According to PBE+D3, CsGeB3O7 [Pna21] has a lattice constant a of 9.630 Å, a b-axis lattice constant of 9.861 Å and a lattice constant c of 7.052 Å. Measurements on CsGeB3O7 (Pna21) find a = 9.542, b = 9.823, c = 7.009 Å (293 K, diffraction, on the paper's own axes).
According to PBE0, Cs3Bi2Br9 perovskite (using the r2SCAN-rVV10 relaxed structure) has a calculated VBM–CBM gap of 3.78 eV. As measured, Cs3Bi2Br9 (P-3m1) has an optical gap of 2.84 eV (spectroscopic ellipsometry).
According to r²SCAN, monoclinic V6O13 [C2/m, monoclinic] has a formation energy of -2.61 eV per atom. When it is measured, the formation enthalpy is -4420 kJ/mol (298 K).
According to PBE, triclinic CuWO4 [P-1] has a cell volume per atom of 12.0 Å³ per atom. Measurements on it find a volume of 11.10 Å³/atom (diffraction).
According to r²SCAN+D4, zinc-blende ZnS [F-43m] has a longitudinal elastic wave velocity of 5.54 km s⁻¹, a transverse speed of sound of 2.93 km s⁻¹ and a Debye temp. of 358 K. Experimentally, it has a longitudinal speed of sound of 5.38 km/s (sphalerite, isotropic polycrystal average), a transverse speed of sound of 2.56 km/s (sphalerite, mean value for mineral) and a Debye temperature of 315 K (zincblende).
According to r²SCAN, corrected for spin-orbit coupling, monoclinic Tl2TeI6 [P2_1/c, monoclinic] has a calculated minimum vertical gap between the valence and conduction bands of 1.61 eV. Measurements on Tl2TeI6 (P21/c) find an optical gap of 1.47 eV (optical).
At the revPBE+D3 level, tetragonal Na2Ti2Sb2O [I4/mmm, tetragonal] (remark: in its own antiferromagnetic order) shows a magnetization M of 0.00 μB/atom.
At the PBE+U level, inverse spinel CoGa2O4 [Imma, orthorhombic] shows a cell volume per atom of 10.7 Å³ per atom.
According to PBE, orthorhombic BaY2ZnO5 [Pnma, orthorhombic] has a static εr of 23.5. Measurements on BaY2ZnO5 (Pnma) find a static permittivity of 15.4 (ceramic, microwave frequency).
According to PBE+U, spinel CdCr2S4 has a magnetization M of 0.86 μB/atom. When it is measured, the saturation moment per atom is 0.8571 μB.
At the r²SCAN+D3 level, orthorhombic LiClO4 [Pnma, orthorhombic] shows a lattice constant a of 8.618 Å, a b-axis lattice constant of 6.684 Å and a lattice constant c of 4.783 Å. As measured, it has a = 8.657, b = 6.913, c = 4.832 Å (diffraction, on the paper's own axes).
At the PET-OMat (a learned potential that was trained on PBE), at its own relaxed structure and not DFT's level, rock-salt SrS shows a cell volume per atom of 27.8 Å³ per atom. Experimentally, it has a volume of 27.27 Å³/atom (diffraction).